First-principles data

quartz (SiO2) (P3_121), (0001)-oriented surface, 5.5 Å film by BKS (force field) -> surface energy 3.59 J/m2; vs experimental value: SiO2 (quartz, P3121): mean surface energy 0.78 J/m² (powder)
GeSi2C2Sn (Cm), (010)-oriented surface, 5.2 Å film by DFT (r2SCAN) -> density of states within about 0.2 eV of the Fermi level 0.338 states/eV per atom
SnSe, (110) film, about 11 Å thick by DFT (PBEsol) -> theoretical band gap 0.00 eV
VCl3, 2D sheet by DFT (PBEsol) -> net magnetic moment 0.50 μB/atom
Ni2GeSi (P2_1), (100)-oriented surface, 18.2 Å film by RPBE -> work function 4.32 eV
TlAlBr4 (C2/m), 2D sheet, 2 layers by rev-vdW-DF2 -> mean electron effective mass 0.57 m_e
wurtzite HgS, (10-10)-oriented surface, 14.7 Å film by DFT (PBE) -> ionization energy 5.57 eV; vs experimental value: HgS (phase not stated): ionisation energy 5.9 eV (photoelectric threshold)
MgCd2ZnS4 (P3m1), (11-20) surface, 10.0 Å film by DFT (PBEsol) -> mean distance to the nearest neighbour 2.389 Å, distance between the film's outermost nuclei 8.592 Å, shortest distance between two atoms 2.242 Å
SiGe2N4 (Imma) by PET-OMAD-S (machine-learned potential) -> formation energy -0.50 eV/atom
Ge3C (R3m), neutral C-on-Ge antisite (next to 3 C), 28-atom cell by DFT (PBE) -> density of states within about 0.4 eV of the Fermi level 0.206 states/eV per atom
HfN (P6_3/mmc) by DFT (PBE) -> density of states within about 0.2 eV of the Fermi level 0.251 states/eV per atom
SrCaF4 (P4/mmm), (101) surface, 6.5 Å film by DFT (PBEsol) -> mean distance to the nearest neighbour 2.367 Å, distance between the film's outermost nuclei 4.858 Å, shortest distance between two atoms 2.327 Å
Cu2Al3 (P-3m1), (10-10)-oriented surface, 7.2 Å film by DFT-LDA -> density of states within about 0.2 eV of the Fermi level 0.411 states/eV per atom
In3GaAs2P2 (Amm2) by DFT (r2SCAN) -> volume 25.6 Å³/atom
Ti2PtAu (P4/mmm), (110)-oriented surface, 4.0 Å film by WC -> work function 3.76 eV
orthorhombic TlF (Pbcm), sheet, 2 layers by HSE06@PBE -> theoretical band gap 4.16 eV
orthorhombic GeS (Pnma), sheet, 1 layer by DFT-LDA -> mean electron effective mass 0.28 m_e
SnHfO4 (I4_1md), (110)-oriented surface, 4.8 Å film by revPBE (remark: doubtful: it includes the strain energy of another functional's geometry) -> surface energy 1.00 J/m2
PdSn4 (Ccce), (110)-oriented surface, 5.6 Å film by WC (remark: doubtful: it includes the strain energy of another functional's geometry) -> surface energy 0.68 J/m2
PbS, 2D sheet by hybrid DFT (HSE06) -> electron affinity 2.80 eV
MoO3 (Ama2) by PBE+D3(BJ) -> volume 15.5 Å³/atom; vs experimental value: MoO3 (Pnma): volume 12.68 Å³/atom (293 K, diffraction)
WMoSe2Te2 (P3m1), neutral V_Mo defect, 24-atom cell by rev-vdW-DF2 -> mean outward shift of the defect site's first shell of neighbours -0.071 Å, largest shift of a host atom 0.133 Å
Ni2Al5 (C2/m) by r2SCAN+rVV10 (remark: doubtful: it includes the strain energy of another functional's geometry) -> formation energy -0.33 eV/atom
Fe2SbAsS2 (P2_1) by PET-OMat-S (machine-learned potential) -> formation energy -0.38 eV/atom